formula	symmetry	case	theory	remark	cell volume per atom [Å3/atom]	measured
PdNdCd	P-62m, #189	-	SevenNet-0 (machine-learned potential)	-	23.5	-
Zn4MgO5	Cm, #8	-1.2% biaxial strain in the (100) plane	MACE-MPA-0 (machine-learned potential)	-	12.2	-
beta-Si3N4	P63/m, #176	started as P63	LAK	-	10.4	volume = 10.39 Å³/atom (200 K, diffraction)
Ga2YN3	P-3m1, #164	-	MACE-MPA-0 (machine-learned potential)	-	11.3	-
ReW2	Fmmm, #69	+2% biaxial strain in the (001) plane	GGA-PBEsol	-	15.7	-
ZrHfO4	P-4m2, #115	-1.6% biaxial strain in the (110) plane	GGA-PBEsol	-	10.7	-
hcp Ni	P63/mmc, #194	-	MACE-MPA-0 (machine-learned potential)	-	10.9	Ni (Fm-3m): volume = 10.94 Å³/atom (diffraction)
GeSi4	R-3m	-1% biaxial strain in the (0001) plane	PET-OMat-S (machine-learned potential)	-	20.7	-
NbTi3N4	I4/mmm, #139	+0.5% biaxial strain in the (110) plane	GFN1-xTB (tight binding)	-	8.6	-
ScBN2	C2/m, #12	+2.4% biaxial strain in the (001) plane	GGA-PBE	-	9.6	-
Si4GeSn3	P2	-2% biaxial strain in the (001) plane	r²SCAN	-	24.9	-
GeBiSbS4	I-4m2	-	GGA-PBEsol	-	23.1	-
Sn2SSe	Amm2	-	LDA	-	24.1	-
NiRb2F6	Fm-3m, #225	+1% biaxial strain in the (001) plane	PET-OMat-S+D3(BJ) (machine-learned potential)	-	17.0	unstrained NiRb2F6 (Fm-3m): volume = 16.83 Å³/atom (diffraction)
Ge4SSe3	Pm, #6	-	rev-vdW-DF2	-	22.9	-
Hf6CN5	C2/m	-	PET-OMAD-S (machine-learned potential)	-	11.5	-
In2GaSbN4	Cm	-	PET-OMat-S (machine-learned potential)	-	15.5	-
NiPtGe2	Pmc21, #26	-1.6% biaxial strain in the (001) plane	GGA-PBE	-	15.1	-
CuIn2	Fm-3m, #225	at 20 GPa, started as I4/mmm	MACE-MPA-0 (machine-learned potential)	-	18.0	-
MnCsCl3	R-3m, #166	-1.5% uniaxial strain along [1-100]	GGA-PBEsol	not the ground state	26.7	unstrained MnCsCl3 (R-3m): volume = 27.94 Å³/atom (diffraction)
GaAg2Ba	R-3m, #166	+1.5% biaxial strain in the (0001) plane	PET-MAD-S 1.6 (machine-learned potential)	-	26.8	-
Zn2STe	R3m, #160	+0.75% uniaxial strain along [0001]	GGA-PBEsol	-	24.1	-
TaZrC2	R-3m, #166	-	SevenNet-0 (machine-learned potential)	-	12.1	-
Sn4CsAs3	P4/mmm, #123	-	PET-MAD-S 1.6 (machine-learned potential)	doubtful: it relaxed to a cell whose proportions differ from the given one's by over 8%	31.9	-
NbV2CN2	Pm, #6	-	r²SCAN	-	10.3	-
CdZn4S5	P3m1	-	Stillinger-Weber (force field)	-	20.7	-
TiPbCSn	P3m1, #156	-	SevenNet-0 (machine-learned potential)	-	21.4	-
Al2Co2Ti3	C2/m, #12	-1.5% biaxial strain in the (001) plane	MACE-MPA-0 (machine-learned potential)	-	14.1	-
Nb2CSi	Pmmn, #59	at 12 GPa	PET-MAD-S 1.6 (machine-learned potential)	-	13.3	-
ZnCd3S4	Cm, #8	-	Stillinger-Weber (force field)	-	23.5	-
NbLaBa2S6	C2/m, #12	-	GGA-PBE	-	27.5	-
NiPt2PdSi4	Pm, #6	-	GGA-PBEsol	-	14.1	-